First-principles data

FePtNi14 (space group Amm2); PBEsol+DMFT; largest screened d-shell local moment in the paramagnetic phase 2.588 μ_B; largest equal-time local magnetic moment of any d shell 2.812 μ_B
tetragonal ZrS (space group P4/nmm); LDA; volume per atom 16.9 Å³ per atom; vs lab value: volume 19.88 Å³/atom (diffraction)
hexagonal LiO (space group P63/mmc), -0.75% uniaxial strain along [1-100]; HSE06; average electron effective mass 0.83 m0
rhombohedral KB2BiO6 (space group R-3); r2SCAN (remark: doubtful); hole effective mass (harmonic mean over directions) 4.191 m0
tetragonal Np (space group P4/nmm), +3% (001) biaxial strain, out-of-plane dimension fixed; AM05; density of states within about 0.2 eV of the Fermi energy 2.685 states/eV per atom
tetragonal GeTiO3 (space group P4mm), under 8 GPa; PBEsol; volume per atom 11.3 Å³ per atom
NaCl-type CdTe, (110)-plane biaxial strain: -1.5%; HSE06; volume per atom 27.6 Å³ per atom; vs lab value: unstrained CdTe (F-43m): volume 34.01 Å³/atom (diffraction)
monoclinic Sc2SrO4 (space group C2/m); vdW-DF2 (remark: doubtful: it includes the strain energy of another functional's geometry); formation energy per atom -3.54 eV/atom